Simulation summary

scheelite-type LuVO4, at 10 GPa by SevenNet-l3i5 (machine-learned potential) (remark: without LO-TO splitting) → top zone-centre optical mode 823 cm^-1 [experimental value: LuVO4 (I41/a) at ambient pressure: highest zone-centre phonon 830 cm⁻¹ (Raman)]
Rb2VF4 (rubidium vanadium fluoride) (space group I4/mmm) by HISS → calculated electronic band gap 4.35 eV
BaSrGa2Al2 intermetallic (space group P4mm) by r²SCAN (remark: doubtful) → near-Fermi-level density of states (DOS, window half-width ≈ 0.2 eV) 0.154 states/eV per atom
Ba4AsTe2I (space group I4/mmm) by r²SCAN (remark: doubtful) → ε(0) 15.5
Hf4ZnAlO2 (hafnium zinc aluminum oxide) (space group P-6m2) by revTPSS → near-Fermi-level density of states (DOS, window half-width ≈ 0.2 eV) 0.740 states/eV per atom
SnPb3Se2Te2 (space group R3m) by HSE06 (remark: doubtful) → hole conductivity effective mass (directional harmonic mean) 0.102 m_0
YPtAuAg intermetallic (space group I-4m2) by HSE06 → average volume per atom 18.7 Å³/atom
Ir3RhIn4 (space group Im-3m) by TM → average volume per atom 16.5 Å³/atom